Simulation summary

With r²SCAN, we obtain for Na₂CoO₃ (Cmc2₁, no. 36) a largest atomic moment of 2.80 μB, a magnetisation of 0.00 T and a lead of parallel spins over the best other order of -308.4 meV per magnetic atom.

With r²SCAN, we obtain for Ru₅B₂P (I4/mcm, no. 140) a computed band gap of 0.0 eV.

With r²SCAN, we obtain for LiRh₆Si₄ (P6̄m2, no. 187) a density of 7.96 g/cm³, an energy above competing phases of 54 meV/atom, a cohesive energy of 5.62 eV/atom and a states at Fermi level of 0.38 per eV per atom.

With r²SCAN, we obtain for Cu₂Cd₃Ni₂O₈ (C2/m, no. 12) a largest atomic moment of 1.63 μB, a magnetisation of 0.00 T and a lead of parallel spins over the best other order of -3 meV per magnetic atom.

With r²SCAN, we obtain for CsAg₂F₅ (I4₁md, no. 109) a formation energy of -1.7 eV/atom.

Calculations on Zr₃GeO₈ (I4̄2m, no. 121) with GGA-PBE yield a computed least direct gap of 4.15 eV.

With DFT-LDA, we obtain for Na₂S (P6̄2m, no. 189) (compare: structure) a volume in LDA of 19.72 Å³ per atom and a formation energy in LDA of -1.090 eV per atom. Measurements on Na2S (Fm-3m) find a volume of 23.39 Å³/atom (diffraction) and a formation enthalpy of -365 kJ/mol (298 K, thermochemical tables).

With r²SCAN, we obtain for Ho₂CuGe₄O₁₂ (P1̄, no. 2) (remark: 4f moments left out; the magnetic order is undecided) a net magnetic moment of 0.1 μB/atom.

Calculations on Cs7Fe4As4Cl5 (P4/mmm) with r²SCAN yield a net magnetic moment of 0.0 μB/atom.

Calculations on K₂Ga₃ (I4/mmm, no. 139) with r²SCAN yield a formation energy of -0.2 eV/atom.

With the learned potential PET-OMATPES, at its own relaxed structure and not DFT's, we obtain for TiV₄C₄ (I4/m, no. 87) a volume in a learned potential, at its own relaxed structure of 10.17 Å³ per atom, a formation energy in a learned potential, at its own relaxed structures of -0.681 eV per atom and an energy above rivals in a learned potential, at its own relaxed structures of 12 meV per atom.

With r2SCAN+rVV10, we obtain for cubic antiperovskite Mg₃SbN a volume of 16 Å³/atom.

Calculations on H₂SiO₂ (P4₁2₁2, no. 92) with G₀W₀@r2SCAN yield a computed excess of the least direct gap over the band gap by G0W0, before the exciton of 0.00 eV.

Calculations on CoGeF₆ (R3̄, no. 148) with r²SCAN yield a formation energy of -2.5 eV/atom.

Calculations on LiLa₂VO₆ (Fm3̄m, no. 225) with GGA-PBE yield a density of 6.26 g/cm³, an energy above competing phases of 134 meV/atom and a cohesive energy of 6.29 eV/atom.

With r²SCAN, we obtain for 12R-Cs₂NaCrF₆ a net magnetic moment of 0.3 μB/atom.

With r²SCAN, we obtain for ordered Rb₀.₅K₀.₅O (P6̄2m, no. 189) a formation energy of -1.1 eV/atom.

Calculations on the (121) surface of YCu2 (Imma) with r²SCAN yield a work function of 3.4 eV.

With r2SCAN+rVV10, we obtain for Nb₃SeCl₇ (P3m1, no. 156) a formation energy of -1.6 eV/atom.

With HSE, we obtain for ordered Ba₀.₅Sr₀.₅AgAs (P3̄m1, no. 164) a computed least direct gap of 0.48 eV, a density of 6.18 g/cm³ and an energy above competing phases of -1 meV/atom.

With r²SCAN, we obtain for sulvanite-type Cu3TaSe4 (P-43m) a formation energy of -0.6 eV/atom.

With r²SCAN, we obtain for KGeON (Pca2₁, no. 29) a formation energy of -1.2 eV/atom.

Calculations on RaThBr₆ (C2/c, no. 15) with r2SCAN+rVV10 yield a density of 5.21 g/cm³ and a cohesive energy of 4.24 eV/atom.

With GGA-PBE, we obtain for La2Os2I (P63/mmc) a formation energy of -0.6 eV/atom.

With r²SCAN, we obtain for corundum-type Mg4Ta2O9 (P-3c1) an energy given off on taking up solid Si of 0.94 eV per Si atom and a mass that the first step takes up as Si of 12.9 %.

Calculations on ErTmN2 (R-3m) with HSE (remark: 4f levels left out) yield a computed least direct gap of 1.45 eV.

Calculations on PtRh₂O₄ (I4₁/amd, no. 141) with r²SCAN yield a density of 9.82 g/cm³, an energy above competing phases of 302 meV/atom and a cohesive energy of 4.51 eV/atom.

Calculations on Rb₂NiI₆ (Fm3̄m, no. 225) with HSE yield a computed band gap of 0.0 eV.

Calculations on La₃MnN₃ (Cmcm, no. 63) with r²SCAN yield a largest atomic moment of 2.97 μB, a magnetisation of 0.00 T, a size of the spin polarisation at Fermi level of 0.0 % and a lead of parallel spins over the best other order of -40.3 meV per magnetic atom.

Calculations on Nb₅W₂Re₂Sn (R3̄m, no. 166) with r²SCAN yield a formation energy of -0.2 eV/atom.

Calculations on YNiBeSi₂ (I4̄m2, no. 119) with r²SCAN yield a density of 4.87 g/cm³, an energy above competing phases of -8 meV/atom, a cohesive energy of 5.10 eV/atom and a states at Fermi level of 0.22 per eV per atom.

Calculations on Cs₃AuPb₄ (P4̄m2, no. 115) with r2SCAN+rVV10 yield a bulk modulus of 15 GPa.